First-principles data

crystal; symmetry; case; functional; remark; result; lab value
CuZn2O3; P3m1; -; revPBE+D3; -; highest spin magnetic moment among all atomic sites 0.045 μB; -
ordered AlTe0.5Se0.5; R3m; -; PBE+D3(BJ); -; volume per atom 27.5 A^3/atom; -
cubic caesium iodide; -; -; GW (G₀W₀@PBE); -; theoretical lowest direct bandgap 5.590 eV; band gap 6.2 eV
Nb3WCo12; P4/mmm; -; PET-OMat-S (machine-learned potential); without LO-TO splitting; maximum zone-center phonon frequency (no LO-TO splitting) 261 cm^-1; -
Ag2S (silver(I) sulfide); Pn-3m; -; HSE06+D4; -; theoretical lowest direct bandgap 2.789 eV; Ag2S (P21/c): band gap 0.9 eV (300 K)
quartz-type germanium oxide; -; -; PBE; -; energy relative to the P3221 phase 0.00 meV atom⁻¹; -
ilmenite-type MnNiO3; R-3; +3% uniaxial strain along [1-100]; PBE; "not the ground state; doubtful: the gap is so narrow that the bands may be inverted"; electron band mass 2.33 mₑ; -
YLuH6O6; P-6; -; LAK; -; volume per atom 8.6 A^3/atom; -
Ba2ZrTiO6; P4mm; -; PBEsol; -; volume per atom 13.7 A^3/atom; -
monoclinic ZrO2; P21/c; at 16 GPa; GLLB-SC; -; theoretical band gap E_g 7.41 eV; ZrO2 (P21/c) at ambient pressure: band gap 5.5 eV
VNb2N3; Immm; -; MACE-MPA-0 (machine-learned potential); -; volume per atom 10.3 A^3/atom; -
Sr2AsF; P4/mmm; -; PBEsol; doubtful; "elastic constant C44 19.74 GPa; polycrystalline Poisson's ratio ν (Hill average) 0.230; isotropic aggregate V_P 4.512 km/s; aggregate shear-wave velocity V_S 2.672 km/s; θ_D from the mean sound velocity 299.5 K"; -
CsNbF6 (cesium hexafluoroniobate(V)); R-3; -; HSE06@PBE; -; theoretical band gap E_g 8.24 eV; -
ordered Hf0.5Ti0.5S2; P-4m2; -; HSE03; -; theoretical band gap E_g 0.87 eV; -
Fe2Co4TlGa; R-3m; -; PBE; -; formation energy per atom 0.08 eV/atom; -
Cu2HgSiTe4; Ama2; -; r2SCAN+D3(BJ); -; electron band mass 0.07 mₑ; -